First-principles data

DFT (r2SCAN) predicts that WMn [P4/mmm, tetragonal] has a calculated bandgap energy of 0.00 eV.
DFT (LDA) gives Heusler LiIrGa$_{2}$ a calculated bandgap energy of 0.00 eV. Experiment gives it a band gap of 0 eV (a metal, no gap).